Calculated properties

Q: What does PET-OMat-S (machine-learned potential) give for W2CoPt9 (P4/mmm)?
A: The volume is 15 Å³ per atom.

Q: What does r²SCAN give for B19 TiAu (Pmma)?
A: The volume is 17 Å³ per atom.
When TiAu (Pm-3m) is measured, the volume is 17.23 Å³/atom (diffraction).

Q: What does r²SCAN give for Fe2RhMn3Ni2 (R3m) (remark: doubtful)?
A: The volume is 13 Å³ per atom.

Q: What does r²SCAN give for In2Sc3Ga2As7 (I4mm)?
A: The volume is 21 Å³ per atom.

Q: What does GGA-PBEsol give for ThCr2Ge2 (I4/mmm) (at 5 GPa)?
A: The volume is 17 Å³ per atom.

Task: estimate the GGA-PBEsol result for TiRh2Al5 (Cm) (uniaxial strain ε = +1.6% along [001]).
Answer: volume 15 Å³ per atom

Q: What does HSE give for W2Ru5 (R-3m) ((0001)-plane biaxial strain: -1.2%)?
A: The volume is 14 Å³ per atom.

Task: estimate the CHGNet 0.3.0 (machine-learned potential) result for V5Ge3 (P63/mcm) ((0001)-plane biaxial strain: +1.5%).
Answer: volume 14 Å³ per atom
As measured, unstrained V5Ge3 (P63/mcm) has a volume of 14.23 Å³/atom (diffraction).